| compound | theory | lattice constant a [Å] | density [g/cm³] | mean distance to the nearest neighbour [Å] | experimental value |
|---|---|---|---|---|---|
| double perovskite NaBa2O6I | HSE06 hybrid DFT | 8.348 | 5.944 | 2.132 | a = 8.338 Å (293 K, powder X-ray diffraction) |